{"formula": "Y3ScIn4", "sg": "P4/mmm", "case": "(1 1 0) facet, 10.3 Å slab", "xc": "HSE12s", "calculated VBM–CBM gap [eV]": 0.00}
{"formula": "PtPdSi2", "sg": "P21/m", "case": "neutral Pt-site vacancy (V_Pt), 32-atom simulation cell", "xc": "GGA-PBEsol", "density of states N(E) averaged over approximately EF ± 0.4 eV [states/eV per atom]": 0.264}
{"formula": "Ta2RuCo5", "sg": "Cmmm", "case": "Ni substituting for Ru, 1 in 4", "xc": "r²SCAN", "density of states N(E) averaged over approximately EF ± 0.4 eV [states/eV per atom]": 0.885}
{"formula": "Ni3Bi2Se2", "sg": "I213", "case": "neutral Ni-on-Se antisite (Ni_Se), relative to the pure elements, supercell of 28 atoms", "xc": "GGA-PBEsol", "formation energy E_f [eV]": 2.33}
{"formula": "ZrTa4C5", "sg": "I4/mmm", "case": "(110) surface, 9.0 Å film", "xc": "HSE", "remark": "doubtful: it includes the strain energy of another functional's geometry", "E_surf [J/m²]": 1.58}
{"formula": "VSe2", "sg": "R3m", "case": "sheet, 2L", "xc": "HISS", "highest spin moment of any atom [Bohr magnetons]": 1.266}
{"formula": "Cu9Co2Sb", "sg": "P-3m1", "xc": "r²SCAN", "remark": "not the ground state", "formation energy [eV/atom]": 0.14}
{"formula": "CoAl6Ge2", "sg": "P-62m", "case": "(10-10) facet, 23.0 Å slab", "xc": "r²SCAN", "mean NN distance [Å]": 2.466, "height difference between the highest and lowest nuclei in the film [Å]": 21.35, "shortest interatomic distance d_min [Å]": 2.398}
{"formula": "VSn3SSe7", "sg": "Cm", "xc": "rVV10", "density of states N(E) averaged over approximately EF ± 0.4 eV [states/eV per atom]": 0.427, "spin polarization near EF [%]": 32.56, "highest spin moment of any atom [Bohr magnetons]": 0.888}
{"formula": "PtAg", "sg": "Pmmn", "xc": "LDA", "remark": "doubtful: it includes the strain energy of another functional's geometry", "formation energy [eV/atom]": 0.01}
{"formula": "RhAl8", "sg": "I4/mmm", "case": "(1 0 0) facet, 16.8 Å slab", "xc": "r²SCAN", "density of states N(E) averaged over approximately EF ± 0.2 eV [states/eV per atom]": 0.429}
{"formula": "Ba8La", "sg": "I4/mmm", "xc": "r²SCAN", "unit-cell parameter a [Å]": 12.99, "unit-cell parameter c [Å]": 6.529}
{"formula": "Ga3Al2N2P3", "sg": "I-4m2", "case": "(1 0 0) facet, 3.6 Å slab", "xc": "HSE12s", "remark": "doubtful: the cells may differ in a second way, such as a distortion that only some of them made, so their differences needn't come from the stated change", "calculated Eg (direct) [eV]": 1.981}
{"formula": "LaIrRhO6", "sg": "P312", "xc": "MACE-MPA-0 (machine-learned potential)", "remark": "not the ground state", "volume [Å^3/atom]": 13.8}
{"formula": "Hf4C3", "sg": "R-3m", "case": "(10-11) facet, 11.3 Å slab", "xc": "GGA-PBEsol", "E_surf [J/m²]": 3.50}
{"formula": "Pr2NBi", "sg": "P4/nmm", "case": "(1 0 0) facet, 4.6 Å slab", "xc": "EV93", "magnetic moment per atom [Bohr magnetons per atom]": 1.00}
{"formula": "Co6ZnCd2Si3", "sg": "Cmmm", "xc": "r²SCAN", "bulk elastic modulus [GPa]": 183}
{"formula": "TiMoSe3Te", "sg": "P3m1", "case": "S substituting for Se (site 2 of 3), 1 in 12", "xc": "r²SCAN", "density of states N(E) averaged over approximately EF ± 0.4 eV [states/eV per atom]": 0.334}
{"formula": "Ba2SrPd4Sn3", "sg": "P-4m2", "case": "neutral Pd-site vacancy (V_Pd) (site 2 of 3), relative to the pure elements, supercell of 30 atoms", "xc": "SG4", "remark": "doubtful: it includes the strain energy of another functional's geometry", "formation energy E_f [eV]": 1.30}
{"formula": "LiCrGe2O6", "sg": "C2/c", "xc": "LDA+U", "magnetic moment per atom [Bohr magnetons per atom]": 0.30}
{"formula": "K2OsBr6", "sg": "C2/m", "experiment": "K2OsBr6 (Fm-3m): volume = 30.35 Å³/atom (diffraction)", "xc": "GGA-PBEsol", "volume [Å^3/atom]": 29.5}
{"formula": "PtAuAg2", "sg": "Pmm2", "case": "(1 1 0) facet, 6.9 Å slab", "xc": "EAM (force field)", "E_surf [J/m²]": 1.20}
{"formula": "W4S7Te", "sg": "Pm", "case": "Cl on the S site (Cl_S) (site 7 of 7), 1 out of 28", "xc": "r2SCAN+SOC", "remark": "doubtful: it includes the strain energy of another functional's geometry", "ΔE_sub [eV]": 1.32}
{"formula": "CdPbAsP", "sg": "Cc", "xc": "GGA-PBEsol", "volume [Å^3/atom]": 27.9}